Computed values

fcc cobalt was studied in DFT-r2SCAN, where its net moment equals 1.86 μB per atom. When it is measured, the saturation moment per atom is 1.745 μB (cubic, 0 K, absolute saturation). Within DFT-PBE, WMo$_7$N$_8$ (No. 156) is found to have a lattice constant a of 5.752 Å, a lattice constant c of 5.674 Å, a density of 9.884 g/cm³ and a mean distance to the nearest neighbour of 2.150 Å. Within DFT (LDA), ScIn$_2$Bi$_2$As (No. 187) is found to have an energy of formation of -0.16 eV per atom. SnZn$_6$SeTe$_6$ (No. 8) was studied in PET-OMAD-S (machine-learned potential), where its energy of formation equals -0.33 eV per atom. Within HSE06@PBE, Mg$_2$HgSe$_2$S (No. 36) is found to have a calculated band gap of 2.48 eV. Within DFT (LDA), rock-salt silver fluoride (uniaxial strain ∥ [001]: +2.4%, transverse dimensions constant) is found to have a mean Fermi velocity of 2.286 10⁵ m/s, an energy relative to the unstrained cell of 1.554 meV/atom and a uniaxial stress, positive in tension of 2.309 GPa. PbBi (P4/mmm) (-1% biaxial strain in the (110) plane) was studied in PW91, where its calculated band gap equals 0.00 eV. Within LAK, Mg$_5$S$_4$Se (No. 119) is found to have an energy of formation of -1.64 eV per atom. Within DFT-PBE, HfZr$_3$O$_8$ (No. 115) ((100) in-plane biaxial strain of +1.5%) is found to have an energy relative to the unstrained cell of 3.360 meV/atom and a mean in-plane stress, positive in tension of 3.302 GPa. SiGeO4 (Pmn21) was studied in MACE-MPA-0+D3(BJ) (machine-learned potential), where its volume equals 8.7 Å³ per atom. Within PET-OMat-S (machine-learned potential), Ag$_2$PbGeS$_4$ (No. 12) (remark: without LO-TO splitting) is found to have a top optical phonon of 242 cm⁻¹. Within DFT-PBE, Eu2HgCd (Fm-3m) is found to have a volume of 29.8 Å³ per atom. Within PET-OMat-S (machine-learned potential), Cu$_2$GaAlO$_4$ (No. 12) (-1.5% (001) biaxial strain, out-of-plane dimension fixed) is found to have an energy relative to the unstrained cell of 7.186 meV/atom and a mean in-plane stress, positive in tension of -7.315 GPa. ScAlCO (R3m) (at 20 GPa) was studied in DFT-PBEsol, where its lattice constant a equals 3.133 Å, its lattice constant c equals 16.43 Å, its density equals 3.565 g/cm³, its mean distance to the nearest neighbour equals 1.885 Å and its mean distance from the Sc site to its 4 nearest neighbours equals 2.028 Å. wurtzite indium arsenide ((11$\bar{2}$0) in-plane biaxial strain of +1.2%) was studied in GFN1-xTB (tight binding), where its energy relative to the unstrained cell equals 1.861 meV/atom and its mean in-plane stress, positive in tension equals 0.901 GPa. Within DFT-PBE, silicon (No. 206) ((001) in-plane biaxial strain of +3%) is found to have a lowest optical phonon at the zone centre (negative if imaginary) of 157.6 cm⁻¹. α-LiAlO2 (R-3m) was studied in DFT-PBEsol, where its energy of formation equals -2.79 eV per atom. Measurements on LiAlO2 (P41212) find a formation enthalpy of -1190 kJ/mol (298 K, Kubaschewski's thermochemical tables). yttrium diboride (No. 191) (in the ScB$_2$ lattice) was studied in DFT (LDA), where its density of states within about 0.2 eV of the Fermi level equals 0.408 states/eV per atom and its mean Fermi velocity equals 5.255 10⁵ m/s. WZ indium phosphide was studied in PBE+D3(BJ), where its bulk modulus equals 64 GPa. Experimentally, InP (zincblende, F-43m) has a bulk modulus of 71.1 GPa (ultrasonic). MnCoPt$_6$ (No. 99) (+1.5% axial strain in the [100] direction) was studied in DFT-PBEsol, where its volume equals 14.4 Å³ per atom. Within PBE+D3(BJ), InSbSeTe$_2$ (No. 160) ((0001) in-plane biaxial strain of -3%) is found to have a lattice constant a of 4.061 Å, a lattice constant c of 29.69 Å, a density of 6.706 g/cm³, a mean distance to the nearest neighbour of 2.904 Å, a shortest distance from In to its first shell of neighbours of 2.856 Å and a longest distance from In to its first shell of neighbours of 2.906 Å. W$_2$MoS$_6$O$_3$ (No. 65) was studied in MACE-MPA-0 (machine-learned potential), where its volume equals 23.1 Å³ per atom. VTaO$_4$ (No. 65) was studied in PET-OMat-S (machine-learned potential), where its volume equals 11.5 Å³ per atom. β′-molybdenum trioxide was studied in rev-vdW-DF2, where its shortest distance from Mo to another atom equals 1.744 Å.